First-principles data

Zn2SeTe (P3m1), (11-20) surface, 8.4 Å film; PBEsol+D3(BJ) (remark: doubtful: it includes the strain energy of another functional's geometry); E_surf: 0.52 J/m^2
Mn2VSi (Fm-3m); DFT (PBEsol); net magnetization: 0.19 μ_B/atom
Zr4HfC2N3 (Cm), H(i)^0, 30-atom simulation cell; DFT (PBE); maximum host-atom displacement: 0.101 Å
AlB2-type LuB2(11-20) surface, 6.4 Å slab; MACE-MPA-0 (machine-learned potential); E_surf: 2.46 J/m^2
InBGaAl2P5 (R3m); PET-MAD-S 1.6 (machine-learned potential); stiffness matrix element C44: 43.84 GPa; highest zone-center phonon frequency of the computed cell: 705.5 cm-1; enthalpy of mixing ΔH_mix from the R3m end members In2GaAl2P5 and B2GaAl2P5: 58.73 meV/atom
alpha-Al2O3 (R-3c), (0001) surface, 8.8 Å film; r2SCAN meta-GGA; calculated min. direct gap: 5.518 eV; vs observed: bulk Al2O3 (R-3c): band gap = 8.8 eV
Rh3Hf3Si2Ge (P3), As(Si) (next to 3 Hf and 6 Rh), sublattice concentration 1/6; PET-OMAD-S (machine-learned potential); energy of substitution: 0.68 eV
LaCo2Ni2Zn (Ama2); optB88-vdW; net magnetization: 0.36 μ_B/atom
MoWSe4, Cr substituting for W in a sheet, 12.5% Cr; HSE06 hybrid DFT (remark: doubtful); calculated largest Eg near the Fermi energy: 1.790 eV; calculated E_LUMO − E_HOMO: 1.790 eV
Hf6CN5 (C2/m); DFT (PBEsol); D(E) averaged from about 0.4 eV below to about 0.4 eV above EF: 0.264 states/eV per atom
B2 OsTi (Pm-3m), Pt(Os), sublattice concentration 1/16; DFT (PBE) (remark: doubtful: it includes the strain energy of another functional's geometry); energy of substitution: 0.12 eV
MoTiN(110) surface (Imma), 4.5 Å slab; DFT (PBEsol); D(E) averaged from about 0.2 eV below to about 0.2 eV above EF: 0.972 states/eV per atom
OsCaSrH6(110) surface (F-43m), 7.8 Å slab; HSE06@PBE; valence band maximum below the vacuum level: 4.80 eV
ordered Na0.5Li0.5TaO3 (R3); DFT (PBEsol); cell volume per atom: 11.3 Å^3/atom
InTe (I4/mcm), (101) surface, 5.4 Å film; DFT (PBEsol); avg. NN distance rNN: 2.875 Å; film thickness measured between the outermost atomic centers: 3.520 Å; min. internuclear distance: 2.789 Å
Sn2PbBaO6(100) surface (I-42m), 11.7 Å slab; DFT (PBEsol); electron affinity χ: 5.01 eV